Simulation summary

We ran r2SCAN+rVV10 on the Sc-Ru-Cd-Zn compound Sc₄Ru₂CdZn (space group P4/mmm) and found that its B_0 is 111 GPa.
When Bi₂O₃ (bismuth oxide) (space group P4₁2₁2) is calculated with r2SCAN+rVV10, the volume is 16 Å³ per atom. Experimentally, Bi2O3 (P-421c) has a volume of 16.91 Å³/atom (diffraction).
We ran r2SCAN on ZnZrO3 (space group Pc) and found that its calculated band gap is 1.8 eV.
When Tb₂O₃ (terbium oxide) (space group C2/c) is calculated with r2SCAN (remark: 4f moments left out), the net spin moment is 0.0 μB per atom.